Calculated properties

Q: What does DFT-PBEsol give for L10 AuCu (ε$_{biax}$ = +1% in the (001) plane, all other strains zero)?
A: The minimum optical phonon frequency ω$_{min}$ at the Γ point (imaginary modes negative) is 137.8 cm^-1.

Task: estimate the DFT (LDA) result for MnFe2CoNi8 (Pmm2).
Answer: density of states within about 0.4 eV of the Fermi energy 0.915 states/eV per atom, spin polarisation of the electronic states near the Fermi level -35.36 % and largest single-site spin moment (m$_{max}$) 3.067 Bohr magnetons

Q: What does WC give for lithium indium hafnium oxide (LiInHf$_2$O$_6$) (R3, No. 146) ([0001] axis strained by +2%, remaining dimensions unchanged)?
A: The energy difference ΔE with respect to the unstrained lattice is 2.652 meV per atom and the uniaxial stress (+ tensile, − compressive) is 3.421 GPa.

Q: What does BLYP+D4 give for cubic perovskite LaAlO$_3$ (biaxially strained by +0.75% in the (001) plane)?
A: The calculated E$_{gap}$ is 3.6 eV.
Experiment gives unstrained LaAlO3 (amorphous) a band gap of 5.6 eV.

Task: estimate the RPBE result for indium gallium oxide (InGaO$_3$) (R3m, No. 160) (remark: doubtful).
Answer: density of states within about 0.2 eV of the Fermi energy 0.086 states/eV per atom

Q: What does DFT-PBEsol give for tantalum niobium vanadium oxide (TaNbV$_2$O$_{10}$) (Pm, No. 6) (biaxially strained by +1.2% in the (100) plane) (remark: without LO-TO splitting)?
A: The ω$_{max}$(Γ) is 950 cm^-1.

Q: What does DFT-PBEsol give for rubidium manganese telluride (Rb$_2$MnTe$_2$) (Ibam, No. 72) (P = 8 GPa)?
A: The lattice constant a is 7.002 Å, the b is 13.30 Å, the lattice constant c is 6.439 Å, the crystallographic density D$_x$ is 5.330 g/cm³, the average nearest-neighbor distance ⟨d$_{NN}$⟩ is 2.881 Å and the shortest Te nearest-neighbour distance is 2.617 Å.
In the lab, Rb2MnTe2 (Ibam) shows a = 7.667, b = 14.571, c = 6.996 Å (diffraction, on the paper's own axes).

Q: What does PET-MAD-S 1.6 (machine-learned potential) give for Sr2ZrTiO6 (I4/m)?
A: The V/N is 13 Å^3/atom.

Q: What does r2SCAN+D3(BJ) give for Cu3 P1 Sb1 (Pmm2, No. 25) (at the lattice parameters of Cu$_3$PAs)?
A: The density of states within about 0.2 eV of the Fermi energy is 0.428 states/eV per atom.

Q: What does DFT-PBE give for Al2 As1 Ga2 P3 (Amm2, No. 38) (-1.2% strain applied along the [010] axis)?
A: The energy difference ΔE with respect to the unstrained lattice is 1.254 meV per atom and the uniaxial stress (+ tensile, − compressive) is -1.507 GPa.

Task: estimate the PET-OMAD-S+D3(BJ) (machine-learned potential) result for zinc-blende InN (ε$_{biax}$ = -4.5% in the (001) plane, all other strains zero).
Answer: minimum optical phonon frequency ω$_{min}$ at the Γ point (imaginary modes negative) 532.8 cm^-1

Task: estimate the DFT-PBE result for NaW2S4 (P2/m).
Answer: mean bond length between the W site and its 6 nearest neighbours 2.449 Å